Task: estimate the DFT-HSE06 result for the (11-20) face of cesium rubidium potassium antimonide Cs3RbK2Sb2 [P3m1] (15.4 Å thick).
Answer: calculated VBM–CBM gap 0.54 eV

Task: estimate the evGW@r²SCAN result for AsRu2S2Sb [P2_1].
Answer: calculated VBM–CBM gap 1.61 eV

Task: estimate the DFT-HSE06 result for the (110) face of francium potassium arsenide FrK2As [Fm-3m] (11.7 Å thick).
Answer: calculated VBM–CBM gap 0.41 eV

Task: estimate the DFT-HSE06 result for Al8C2S7O [Cm].
Answer: calculated VBM–CBM gap 3.12 eV

Q: What does N12 give for the lithium scandium ruthenium oxide LiScRu2O6 [Pmc2_1]?
A: The calculated VBM–CBM gap is 0.00 eV.

Task: estimate the DFT-HSE06 result for the (100) face of MgLaPd2Zn intermetallic [I-4m2] (4.0 Å thick).
Answer: calculated VBM–CBM gap 0.00 eV

Task: estimate the DFT-HSE06 result for a (110)-oriented slab of Hf5RuRh4 intermetallic (roughly 9 angstroms thick).
Answer: calculated VBM–CBM gap 0.00 eV

Q: What does HISS give for a (10-10)-oriented slab of Sc3Pt2Ga3 intermetallic (ca. 12 Å thick, in the ordered crystal's own setting, outermost Pt sites occupied by Pd)?
A: The calculated VBM–CBM gap is 0.00 eV.

Task: estimate the DFT-HSE06 result for BaBi2O6 [Fddd].
Answer: calculated VBM–CBM gap 2.61 eV
When BaBi2O6 (PbSb2O6 type, P-31m) is measured, the band gap is 1.93 eV.

Q: What does DFT-r2SCAN give for the (110) face of TaV2Fe3 intermetallic [P4/mmm] (9.9 Å thick)?
A: The calculated VBM–CBM gap is 0.00 eV.

Q: What does DFT-HSE06 give for a (11-20)-oriented Hg3MgSeTe3 surface [R3m] (9.1 Å thick)?
A: The calculated VBM–CBM gap is 1.64 eV.

Q: What does DFT-PBEsol give for CN3Zr4 [P-3m1]?
A: The calculated VBM–CBM gap is 0.00 eV.

Task: estimate the HISS result for the (110) face of Ag4CuZn5 intermetallic [P4/mmm] (8.4 Å thick).
Answer: calculated VBM–CBM gap 0.00 eV

Q: What does DFT-PBEsol give for TaW2Mo intermetallic [Immm]?
A: The calculated VBM–CBM gap is 0.00 eV.

Q: What does DFT-HSE06 give for a (100)-oriented CuAl2-type iron digermanide surface (11.6 Å thick)?
A: The calculated VBM–CBM gap is 0.00 eV.
Experimentally, bulk FeGe2 (I4/mcm) has a band gap of 0 eV (metallic, no gap).

Task: estimate the WC result for Ba2OS [P-4m2].
Answer: calculated VBM–CBM gap 2.13 eV

Task: estimate the GW (G0W0 from PBEsol) result for C3CoN3Sr3 [P6_3/m].
Answer: calculated VBM–CBM gap 2.07 eV

Q: What does r²SCAN+rVV10 give for Lu2Zr2O7 [C2/m]?
A: The calculated VBM–CBM gap is 4.56 eV.

Q: What does DFT-PBEsol give for antiperovskite Ca3SnO [Pm-3m]?
A: The calculated VBM–CBM gap is 0.00 eV.

Q: What does rev-vdW-DF2 give for Bi4Sb2SeTe8 [Cm]?
A: The calculated VBM–CBM gap is 0.24 eV.

Task: estimate the HSE03 result for a (110)-oriented slab of Au2AgZn intermetallic (roughly 10 angstroms thick).
Answer: calculated VBM–CBM gap 0.00 eV

Task: estimate the DFT-PBEsol result for a (101)-oriented slab of Co3Ni2Al5 intermetallic (~11 Å slab cut parallel to the {510} planes of the cubic parent structure).
Answer: calculated VBM–CBM gap 0.00 eV

Q: What does DFT-PBEsol give for a (100)-oriented slab of ordered Hf0.5Ti0.5C (approx. thickness: 10 Å, orientation: {110} (parent cubic basis), substitution: Nb for outermost Ti)?
A: The calculated VBM–CBM gap is 0.00 eV.

Q: What does DFT-HSE06 give for the (11-20) surface of BaNi2Si [P63/mmc] (10.0 Å film)?
A: The calculated VBM–CBM gap is 0.00 eV.